Ag2 Hg1 S2 Sn1 Te2 (Fmm2), substitutional gold on the silver site, site fraction 1/8 by DFT (PBEsol) -> substitutional energy 0.28 eV
t-LaNbO$_{4}$, substitutional arsenic on the niobium site, site fraction 1/10 by HSE06 hybrid DFT -> calculated widest band gap in the vicinity of the Fermi level 5.902 eV, calculated energy gap between occupied and unoccupied states 5.902 eV [lab value: LaNbO4 (C2/c): optical gap = 4.35 eV (from a fit that allows for excitons, at an unstated temperature, by diffuse reflectance, on a powder)]